Calculated properties

Task: estimate the r2SCAN result for IrScO<sub>4</sub> in P2<sub>1</sub>/c, No. 14.
Answer: largest atomic moment 0.68 μB, magnetisation 0.00 T and lead of parallel spins over the best other order -47 meV per magnetic atom

Q: What does LDA give for YTaGe in P4/nmm?
A: The largest atomic moment is 0.10 μB, the magnetisation is 0.06 T, the size of the spin polarisation at Fermi level is 5 % and the lead of parallel spins over the best other order is 5 meV per magnetic atom.

Task: estimate the r2SCAN result for VNi<sub>7</sub>S<sub>16</sub> in R-3, No. 148 (remark: the magnetic order is undecided).
Answer: largest atomic moment 2.08 μB, magnetisation 0.03 T and lead of parallel spins over the best other order -119 meV per magnetic atom

Q: What does r²SCAN+U give for MoPrO<sub>4</sub> in C2/c, No. 15 (remark: 4f moments left out)?
A: The largest atomic moment is 0.48 μB, the magnetisation is 0.00 T and the lead of parallel spins over the best other order is -3 meV per magnetic atom.

Task: estimate the r2SCAN result for Co<sub>6</sub>TiP<sub>4</sub> in P-6m2, No. 187.
Answer: largest atomic moment 0.72 μB, magnetisation 0.38 T, size of the spin polarisation at Fermi level 62 % and lead of parallel spins over the best other order 14 meV per magnetic atom

Task: estimate the r2SCAN result for CrGeO<sub>2</sub> in R-3m, No. 166.
Answer: largest atomic moment 2.37 μB, magnetisation 0.00 T, size of the spin polarisation at Fermi level 0.00 % and lead of parallel spins over the best other order -43 meV per magnetic atom

Task: estimate the r²SCANh result for TiV2O4 in P-1.
Answer: largest atomic moment 1.94 μB, magnetisation 0.00 T and lead of parallel spins over the best other order -64 meV per magnetic atom

Task: estimate the r²SCAN+U result for CrCaF<sub>5</sub> in C2/c, No. 15.
Answer: largest atomic moment 2.37 μB, magnetisation 0.00 T and lead of parallel spins over the best other order -2 meV per magnetic atom

Q: What does r²SCAN+U give for Cr2F5 in C2/c?
A: The largest atomic moment is 3.06 μB, the magnetisation is 0.00 T and the lead of parallel spins over the best other order is -9 meV per magnetic atom.
In the lab, it shows an ordered moment of 2.66 μB (for Cr, 2 K, neutron powder diffraction).

Q: What does HSE06 give for ZrPdF<sub>6</sub> in Fm-3m, No. 225 (remark: the magnetic order is undecided)?
A: The largest atomic moment is 1.52 μB and the magnetisation is 0.00 T.

Q: What does r2SCAN give for Tb<sub>5</sub>Se<sub>4</sub> in R-3m, No. 166 (remark: 4f moments left out; the magnetic order is undecided)?
A: The largest atomic moment is 0.11 μB, the magnetisation is 0.02 T, the size of the spin polarisation at Fermi level is 2 % and the lead of parallel spins over the best other order is 3 meV per magnetic atom.

Q: What does r²SCAN+U give for Ti<sub>6</sub>Ba<sub>4</sub>Si<sub>4</sub>O<sub>25</sub> in C2/m, No. 12?
A: The largest atomic moment is 1.04 μB, the magnetisation is 0.05 T, the size of the spin polarisation at Fermi level is 100 % and the lead of parallel spins over the best other order is 12 meV per magnetic atom.

Task: estimate the r²SCAN+rVV10 result for manganese selenite in Pnma, No. 62.
Answer: largest atomic moment 4.19 μB, magnetisation 0.00 T and lead of parallel spins over the best other order -29 meV per magnetic atom
In experiments on MnSeO3 (Pnma), the ordered moment is 4.64 μB (for Mn, 2.6 K, neutron powder diffraction).

Task: estimate the r²SCAN+rVV10 result for BiZrY in I4/mmm, No. 139.
Answer: largest atomic moment 0.34 μB, magnetisation 0.00 T, size of the spin polarisation at Fermi level 0.00 % and lead of parallel spins over the best other order -7 meV per magnetic atom

Task: estimate the r2SCAN result for ScMn<sub>2</sub>O<sub>4</sub> in Imma, No. 74.
Answer: largest atomic moment 3.89 μB, magnetisation 0.00 T and lead of parallel spins over the best other order -54 meV per magnetic atom

Q: What does r2SCAN give for CrIn<sub>8</sub>Cd<sub>7</sub>Cs<sub>8</sub>F<sub>48</sub> in P1, No. 1 (remark: the magnetic order is undecided)?
A: The largest atomic moment is 3.04 μB, the magnetisation is 0.04 T and the lead of parallel spins over the best other order is 0.0 meV per magnetic atom.

Q: What does r2SCAN give for CrRu3 in P63/mmc?
A: The largest atomic moment is 2.39 μB, the magnetisation is 0.17 T, the size of the spin polarisation at Fermi level is 3 % and the lead of parallel spins over the best other order is 66 meV per magnetic atom.

Task: estimate the r2SCAN result for fresnoite-type V<sub>3</sub>K<sub>2</sub>O<sub>8</sub> (remark: the magnetic order is undecided).
Answer: largest atomic moment 0.61 μB, magnetisation 0.06 T and lead of parallel spins over the best other order 0.0 meV per magnetic atom
Experiment gives V3K2O8 (P4bm) an ordered moment of 0.72 μB (single crystal, for V, 1.6 K, single-crystal neutron diffraction).

Task: estimate the r2SCAN result for Ni<sub>4</sub>CoY in Cmmm, No. 65.
Answer: largest atomic moment 1.92 μB, magnetisation 0.48 T, size of the spin polarisation at Fermi level 58 % and lead of parallel spins over the best other order 36 meV per magnetic atom

Q: What does r2SCAN give for Zr4Co2Cd2In3 in Pbam?
A: The largest atomic moment is 1.15 μB, the magnetisation is 0.00 T, the size of the spin polarisation at Fermi level is 0.00 % and the lead of parallel spins over the best other order is -49 meV per magnetic atom.

Q: What does r²SCAN+U give for Co<sub>7</sub>AgSr<sub>16</sub>Te<sub>8</sub>O<sub>48</sub> in P-1, No. 2 (remark: the magnetic order is undecided)?
A: The largest atomic moment is 2.61 μB, the magnetisation is 0.02 T and the lead of parallel spins over the best other order is -14 meV per magnetic atom.

Task: estimate the r2SCAN result for OsTi<sub>15</sub>S<sub>32</sub> in Cm, No. 8.
Answer: largest atomic moment 0.89 μB, magnetisation 0.00 T and lead of parallel spins over the best other order -10 meV per magnetic atom

Q: What does r²SCAN+U give for MnMgO<sub>3</sub> in R-3, No. 148?
A: The largest atomic moment is 2.64 μB, the magnetisation is 0.72 T and the lead of parallel spins over the best other order is 2 meV per magnetic atom.
Measurements on it find an ordered moment of 2.527 μB (for Mn, 3 K, powder neutron diffraction).

Q: What does r²SCAN+U give for V<sub>3</sub>FeZn<sub>2</sub>O<sub>11</sub> in P-1, No. 2?
A: The largest atomic moment is 3.92 μB, the magnetisation is 0.00 T and the lead of parallel spins over the best other order is -11 meV per magnetic atom.